PBE+D3(BJ) predicts that Pt2Sn2S7Se (Cm, monoclinic) has a volume of 21.0 Å³ per atom.
DFT-PBEsol gives AlN (aluminum nitride) (uniaxial strain ε = -1.5% along [11-20]) a volume of 10.5 Å³ per atom. Experimentally, unstrained AlN (P63mc) has a volume of 10.43 Å³/atom (diffraction).
MACE-MPA-0 (machine-learned potential) gives Ag2InAlSe4 (silver indium aluminum selenide) (Ama2, orthorhombic) a volume of 27.2 Å³ per atom.
rev-vdW-DF2 gives Ge2SbPTe5 (P3m1) a volume of 28.1 Å³ per atom.
PET-OMat-S (machine-learned potential) predicts that CsAlO2 (cesium aluminum oxide) (Fd-3m, cubic) has a volume of 17.3 Å³ per atom. When CsAlO2 (Fd-3m) is measured, the volume is 16.60 Å³/atom (diffraction).
DFT-PBE gives CoPtNi2 intermetallic (P4mm, tetragonal) a volume of 12.3 Å³ per atom.
SevenNet-0 (machine-learned potential) predicts that Pb2Cs2Br3I3 (Cmmm, orthorhombic) (+0.75% (010) biaxial strain) has a volume of 48.6 Å³ per atom.
GFN1-xTB (tight binding) gives GaB5As6 (Pmm2, orthorhombic) (uniaxial strain ε = -1% along [001]) a volume of 14.5 Å³ per atom.
DFT-PBE gives hexagonal La2O2S (P-3m1) (+0.75% biaxial strain in the (0001) plane) a volume of 20.1 Å³ per atom. In experiments on unstrained La2O2S (P-3m1), the volume is 19.70 Å³/atom (diffraction).
SevenNet-l3i5 (machine-learned potential) gives Sn2Ge5Si (P3m1) (-2.4% biaxial strain in the (0001) plane) a volume of 25.5 Å³ per atom.
DFT-PBE predicts that ScGaN2 (scandium gallium nitride) (C2/m, monoclinic) has a volume of 10.7 Å³ per atom.
DFT (LDA) predicts that cubic TiPbO3 has a volume of 11.7 Å³ per atom. In experiments on TiPbO3 (P4mm), the volume is 12.66 Å³/atom (90 K, diffraction).
DFT-PBE predicts that HfTlAlBi2 intermetallic (P-4m2, tetragonal) (-2.4% (100) biaxial strain) has a volume of 32.1 Å³ per atom.
vdW-DF-C09 gives FeBaCO2 (P4/mmm, tetragonal) a volume of 12.4 Å³ per atom.
PET-OMAD-S (machine-learned potential) gives Zn3P2 (zinc phosphide) (Ia-3, cubic) (at 5 gigapascals) a volume of 16.9 Å³ per atom. As measured, Zn3P2 (P42/nmc) at ambient pressure has a volume of 18.59 Å³/atom (diffraction).
MACE-MPA-0 (machine-learned potential) gives Zr2VN3 (zirconium vanadium nitride) (C2/m, monoclinic) (+1% (001) biaxial strain) a volume of 11.5 Å³ per atom.
MACE-MPA-0 (machine-learned potential) predicts that w-BAs (+2.4% (0001) biaxial strain) has a volume of 14.6 Å³ per atom. When unstrained BAs (F-43m) is measured, the volume is 13.63 Å³/atom (diffraction).
rigid-ion Morse (force field) predicts that Mg2Zn5O7 (magnesium zinc oxide) (R3m, rhombohedral) has a volume of 11.8 Å³ per atom.
DFT-r2SCAN gives Ca2Sc2O5 (calcium scandium oxide) (Ima2, orthorhombic) a volume of 13.6 Å³ per atom.
CHGNet 0.3.0 (machine-learned potential) predicts that Cs2NaScF6 (cesium sodium scandium fluoride) (Fm-3m, cubic) has a volume of 18.2 Å³ per atom.
MACE-MPA-0 (machine-learned potential) gives Ta5Al2C3 (tantalum aluminum carbide) (R-3m, rhombohedral) (+1% (0001) biaxial strain) a volume of 13.8 Å³ per atom.
PET-OMat-S (machine-learned potential) predicts that Mo6PbS8 (R-3) (-1.2% biaxial strain in the (0001) plane) has a volume of 18.9 Å³ per atom. Experiment gives unstrained Mo6PbS8 (R-3) a volume of 18.63 Å³/atom (diffraction).
DFT-PBE gives SnGe (P63mc) a volume of 30.0 Å³ per atom.
MACE-MPA-0 (machine-learned potential) predicts that CuCdGaO3 (copper cadmium gallium oxide) (P3m1, trigonal) has a volume of 11.5 Å³ per atom.